Calculated properties

| compound | space group | system | theory | result | observed |
|---|---|---|---|---|---|
| Ru4Al3Si | Im-3m | - | PBEsol | density ρ 8.278 g cm⁻³; mean nearest-neighbour distance 2.557 Å; lattice constant a 5.905 Å; average distance between Al and its 8 nearest neighbours 2.557 Å; average distance between Si and its 8 nearest neighbours 2.557 Å | - |
| BN | P-6m2 | -3% equibiaxial strain in (0001) | PBE0@PBE | calculated direct band gap 6.780 eV | BN (hexagonal (h-BN), P63/mmc): smallest direct gap 6.4 eV (film, 300 K, photocurrent spectroscopy) |
| AlBNAs | R3m | - | PBE+rVV10L | Voigt–Reuss–Hill shear modulus 102.4 GPa; polycrystalline Young's modulus (Hill) 249.5 GPa; c11 329.4 GPa; c12 67.99 GPa; c13 47.76 GPa | - |
| GaBNP | P3m1 | +1.5% biaxial strain in the (0001) plane | PBEsol | longitudinal sound velocity vl (polycrystalline) 8.364 km s⁻¹; polycrystalline shear wave velocity 5.148 km s⁻¹; θD^el 738.1 K | - |